At the DFT-PBEsol level, a (11-20)-oriented surface of ordered Ga0.5Al1.5O3 (R-3, #148) (7.3 Å thick) shows a conduction band minimum below the vacuum level of 4.3 eV.

At the DFT-HSE06 level, a sheet of 6H-CdI2 (P-3m1) (4 layers) shows a conduction band minimum below the vacuum level of 3.8 eV.

At the PBE+rVV10L level, a 2D sheet of α-germanium monoselenide (Pnma, #62) (1-layer) shows a conduction band minimum below the vacuum level of 3.4 eV. Experiment gives GeSe (Pnma) an electron affinity of 4.27 eV (ionisation energy less the band gap).

At the PW91 level, the (0001) surface of alpha-quartz SiO2 (P3221) (7.3 Å film) shows a conduction band minimum below the vacuum level of 4.5 eV. Experimentally, SiO2 (amorphous) has an electron affinity of 0.9 eV (300 K, approximate).

According to DFT-PBEsol, a (110)-oriented surface of S4SnTi (Imma, #74) (7.5 Å thick) has a conduction band minimum below the vacuum level of 5.5 eV.

At the HSE06@PBE level, a (001)-oriented surface of ZnTa2O6 (zinc tantalate) (C2, #5) (11.7 Å thick) shows a conduction band minimum below the vacuum level of 1.7 eV.

According to HSE06@PBE, a (010)-oriented surface of Cd2S2SeZn (Imm2, #44) (4.1 Å thick) has a conduction band minimum below the vacuum level of 3.5 eV.

According to LAK, a neutral Bi_{Te} center (site 4 of 4) in a sheet of Bi2InS2SbTe4 (calculated in a cell of 20 atoms) (remark: doubtful) has a conduction band minimum below the vacuum level of 4.8 eV.

According to DFT-PBEsol, a (0001)-oriented surface of A-type scandia (5.6 Å thick) has a conduction band minimum below the vacuum level of 3.2 eV.

At the vdW-DF-cx level, a (11-20)-oriented surface of delafossite silver indium oxide (8.2 Å thick) shows a conduction band minimum below the vacuum level of 4.6 eV.

According to DFT-PBE, a (001)-oriented surface of β-zinc diphosphide (P2_1/c, #14) (3.7 Å thick) has a conduction band minimum below the vacuum level of 4.5 eV.

According to HSE06@PBE, a (100)-oriented surface of monoclinic gallium(III) oxide (17.9 Å thick) has a conduction band minimum below the vacuum level of 4.4 eV. Experimentally, it has an electron affinity of 4 eV (single crystal, (100) face, photoemission spectroscopy).